First-principles data

## manganese iridium germanide (Mn2Ir3Ge) (P63/mmc)
DFT-r2SCAN results
remark: not the ground state
density of electronic states g(E) within roughly 0.4 eV on either side of the Fermi level: 0.631 states/eV per atom
spin polarization ratio near the Fermi energy: 3.71 %
isotropic shear modulus μ (Hill approximation): 63.21 GPa
Young's modulus (Voigt–Reuss–Hill average): 171.8 GPa
single-crystal elastic constant C11: 326.5 GPa
single-crystal elastic constant C12: 153.0 GPa

## cobalt nickel germanide (CoNi3Ge2) (P4mm), using the PtNi3Ge2 cell parameters
DFT-PBEsol results
R at 589 nm: 58.03 %
index of refraction n for 589 nm light: 2.957
extinction coefficient k at 589 nm: 3.539
index of refraction n for 193 nm light: 1.386
extinction coefficient k at 193 nm: 1.886

## ordered WSi1.5Ge0.5 (Amm2)
DFT-r2SCAN results
density of electronic states g(E) within roughly 0.2 eV on either side of the Fermi level: 0.084 states/eV per atom

## In2HfBr2I4 (C2/m), (100) in-plane biaxial strain of +3%, no out-of-plane cell relaxation
DFT-HSE06 results
average electron effective mass: 1.09 m0

## intermetallic ScPtCuAl (F-43m)
HSE12s results
calculated VBM–CBM gap: 0.0 eV

## calcium fluoride (CaF2) (Fm-3m)
DFT-PBEsol results
atomic volume: 13 Å3/atom
experiment: volume = 13.50 Å³/atom (100 K, diffraction)

## CoNiAl2 (Pmma)
DFT-r2SCAN results
atomic volume: 11 Å3/atom

## sodium lithium lanthanum phosphide (NaLi2LaP2) (P-3m1)
DFT (LDA) results
average electron effective mass: 0.43 m0

## TiRuBr6 (P-31m), -0.5% biaxial strain in the (0001) plane
r²SCAN+rVV10 results
strain along the (0001) plane normal: 0.121 %

## Mn2FeIr2CoGa2 (P-4m2)
DFT-r2SCAN results
magnetic moment per atom: 1.4 Bohr magnetons per atom

## vanadium molybdenum silicide (V2MoSi2) (P4/mbm)
PET-OMat-S (machine-learned potential) results
atomic volume: 14 Å3/atom

## Ru4CoPtAl6 (P4/mmm), -0.5% biaxial strain in the (001) plane
DFT-r2SCAN results
unit-cell parameter a: 2.968 Å
c: 17.76 Å
calculated density: 8.703 g/cm^3
mean distance to the closest neighbouring atom: 2.544 Å
smallest first-neighbour distance of platinum: 2.662 Å
d_max from Pt to its first coordination shell: 3.008 Å

## intermetallic TiCo7 (Fm-3m), -1.5% biaxial strain parallel to (001)
MEAM (force field) results
atomic volume: 11 Å3/atom

## LaY3Ge2Mo2O16 (C2), +3% biaxial strain parallel to (010)
DFT-PBEsol results
E_strain: 18.56 meV/atom
average in-plane stress (tensile positive): 7.782 GPa

## BaCaTi2O6 (Pmm2), -1.2% biaxial strain in the (100) plane
PBE0+SOC results
calculated direct band gap: 4.508 eV

## HfCoIn5 (P4/mmm)
DFT-HSE06 results
single-crystal elastic constant C33: 142.0 GPa
single-crystal elastic constant C44: 27.78 GPa
VRH Poisson's ratio: 0.329
longitudinal wave speed c_L in a polycrystal: 3.835 km s⁻¹
v_t (polycrystal): 1.935 km s⁻¹
Θ_D (elastic): 235.4 K